* Hf3ZrC2N2 (space group P-6m2): r²SCAN E_form -1.39 eV per atom
* Mg2Cd2SeS3 (space group Imm2): PET-OMAD-S (machine-learned potential) E_form -0.96 eV per atom
* ZnInGe (space group P4/nmm): r²SCAN E_form 0.20 eV per atom
* Al2Se3 (space group Cc): PBEsol E_form -0.81 eV per atom [observed: formation enthalpy -566.8 kJ/mol (powder, 298 K, tabulated standard enthalpy of formation)]
* TaV2C (space group P63/mmc): WC (remark: doubtful: it includes the strain energy of another functional's geometry) E_form -0.31 eV per atom
* Be2Zn3STe4 (space group R3m): PBEsol E_form -0.40 eV per atom
* TiAuGa (space group F-43m): MS2 E_form -0.45 eV per atom
* CoRh2Au (space group I-4m2): PBEsol E_form 0.20 eV per atom
* SrSe2 (space group I4/mmm): r²SCAN E_form -1.48 eV per atom
* Al3GaPSb3 (space group Amm2): r²SCAN E_form -0.29 eV per atom
* Pb3SnO (space group Pm-3m): LDA E_form -0.39 eV per atom
* NbV3W2 (space group P3m1): RPA@r2SCAN E_form -0.02 eV per atom
* BaSrCa2Au4Zn4 (space group C2/m): r²SCAN E_form -0.62 eV per atom
* ZrIrRhNi (space group Pmmm): LDA E_form -0.64 eV per atom
* Ti3ZnN (space group P63/mmc): PET-OMat-S (machine-learned potential) E_form -0.82 eV per atom
* Ba3HfTiSnO9 (space group P3m1): vdW-DF-cx E_form -3.19 eV per atom
* BaPbHfZrO6 (space group Cm): MACE-MPA-0+D3(BJ) (machine-learned potential) E_form -3.13 eV per atom
* Sc2HfIr2 (space group P-3m1): PET-MAD-S 1.6 (machine-learned potential) E_form -0.94 eV per atom
* MgZrRhZn (space group F-43m): r2SCAN-L E_form -0.47 eV per atom
* W3Zn2CdGa6 (space group Fmmm): PET-OMAD-S (machine-learned potential) E_form 0.12 eV per atom
* TiPtZn (space group P-3m1): MACE-MPA-0 (machine-learned potential) E_form -0.72 eV per atom
* cubic perovskite BaNbO3 (space group Pm-3m): MACE-MPA-0 (machine-learned potential) E_form -2.91 eV per atom
* CoTe5 (space group P2/m): PBEsol E_form 0.03 eV per atom
* BaCaAu2Ag2 (space group P-3m1): LDA E_form -0.47 eV per atom